Benchmark for C52H62Si2 (P-1)

Volume
- calculated, r2SCAN+D3(BJ): 9.074 Å³/atom
- calculated, MACE-MPA-0+D3(BJ) (machine-learned potential): 9.794 Å³/atom
- lab: 9.86 Å³/atom (296 K, diffraction)
- lab: 9.34 Å³/atom (123 K, diffraction)